Simulation summary

| formula | symmetry | case | measured | functional | result |
|---|---|---|---|---|---|
| GaHg2CuSe4 | No. 82 | - | - | r²SCAN | formation energy from the elements -0.4 eV per atom |
| Ir2Sc2O7 | No. 227 | - | - | r²SCAN | shear modulus G 98 GPa; Young's modulus 258 GPa |
| SnRhLu(10-11) surface | No. 189 | - | - | r²SCAN | specific surface energy 1.4 J m-2 |
| InAu8Ag2(51-1) surface | No. 12 | slab: large | - | the study of adsorption in BEEF-vdW (on RPBE's structures) | BEEF-vdW ensemble spread in ΔE_ads(COOH) 0.19 eV; BEEF-vdW ensemble spread in ΔE_ads(HCOO) 0.23 eV; BEEF-vdW ensemble standard deviation of E_ads(COOH) − E_ads(HCOO) 0.21 eV |
| La2ICl5 | No. 6 | - | - | r2SCAN+rVV10 | theoretical band gap E_g 3.6 eV |
| CdMg4Ca7O12(11-20) surface | No. 156 | - | - | r²SCAN | specific surface energy 1.2 J m-2 |
| zinc-blende GaAs | F-43m | - | shear modulus 46.6 GPa, Young's modulus 119 GPa (single crystal) | r²SCAN | shear modulus G 48 GPa; Young's modulus 117 GPa |
| alpha-dimagnesium silicate | - | - | band gap 8.8 eV (forsterite, olivine, approximate) | G0W0 with the Bethe-Salpeter equation (from r2SCAN) | theoretical optical bandgap at the G0W0/BSE level 7.68 eV; G0W0-BSE energy of the first direct exciton 7.68 eV; theoretical binding energy of the exciton associated with the optical gap 0.72 eV |
| Fe14CoGe | Cmmm | - | - | r²SCAN | mean formation energy of a set of vacancies 1.48 eV |
| Cr5O12 | No. 60 | - | - | r2SCAN+U, with faces that a learned potential relaxed and DFT didn't | 5 nm particle formation energy from slabs optimized with a machine learning potential rather than DFT -1.746 eV per atom |
| Cd2SiTe4(211) surface | No. 121 | - | - | r²SCAN | specific surface energy 0.3 J m-2 |
| 1T'-tantalum(IV) telluride(001) surface | - | - | - | r2SCAN+rVV10 | specific surface energy 0.2 J m-2 |